Formula & Symmetry & Theory & Bulk modulus [GPa] & observed \\
\hline
C$_4$H$_4$O$_4$N$_4$ & Pna2$_1$, #33 & r²SCAN+rVV10 & 15 & - \\
CdLi$_4$Te$_3$ & C222$_1$, #20 & r²SCAN+rVV10 & 29 & - \\
Cs6CdCl8 & Fm-3m & r²SCAN+rVV10 & 16 & - \\
Rh$_3$Ta$_4$ & P6/mmm, #191 & r2SCAN meta-GGA & 254 & - \\
Zn$_3$BiBa$_5$KGe$_5$O$_{21}$ & P2$_1$, #4 & r2SCAN meta-GGA & 71 & - \\
NaSiO$_4$H$_3$ & P6$_3$, #173 & r²SCAN+rVV10 & 52 & - \\
wurtzite magnesium selenide & - & r²SCAN+rVV10 & 51 & MgSe (Fm-3m): bulk modulus 62.8 GPa (powder, energy-dispersive X-ray diffraction under pressure) \\
Hg$_2$Pd$_9$Ca & I4/mmm, #139 & r2SCAN meta-GGA & 137 & - \\
Ta$_2$Zr & I4/mmm, #139 & r2SCAN meta-GGA & 140 & - \\
gamma′-AlCu$_3$ & - & r2SCAN meta-GGA & 152 & - \\
InZr2AsTe2 & P-3m1 & r²SCAN+rVV10 & 57 & - \\
rock-salt TiC & Fm-3m & DFT (PBEsol) & 268 & bulk modulus 242 GPa (rock-salt) \\
Hf$_2$CdCaO$_6$ & R$\bar{3}$, #148 & r2SCAN meta-GGA & 149 & - \\
In$_2$Sc$_6$N$_5$ & P6$_3$/mmc, #194 & r2SCAN meta-GGA & 144 & - \\
Bi$_3$IrSi$_4$Te$_{12}$ & R3, no. 146 & r²SCAN+rVV10 & 26 & - \\
Hf$_3$S$_4$ & Cmmm, #65 & r2SCAN meta-GGA & 113 & - \\
CuPt$_{14}$Ge & P2, #3 & r2SCAN meta-GGA & 250 & - \\
K4NbAlAs4 & I222 & r²SCAN+rVV10 & 27 & - \\
HfLa$_2$O$_5$ & Pnma, #62 & r2SCAN meta-GGA & 147 & - \\
sphene (calcium titanium silicate) & C2/c, #15 & r2SCAN meta-GGA & 136 & bulk modulus 131.4 GPa (titanite structure, A2/a, isothermal, high-pressure phase, fit to data above 3.6 GPa, K' fixed at 4, high-pressure X-ray diffraction) \\
La4Ru11Rh4GeAs48 & R-3 & r2SCAN meta-GGA & 128 & - \\
TiHfC & F$\bar{4}$3m, #216 & r2SCAN meta-GGA & 146 & - \\
ScBiLaKO$_6$ & Pc, #7 & r2SCAN meta-GGA & 139 & - \\
Ta$_4$AlS$_8$ & P6$_3$/mmc, #194 & r2SCAN meta-GGA & 95 & - \\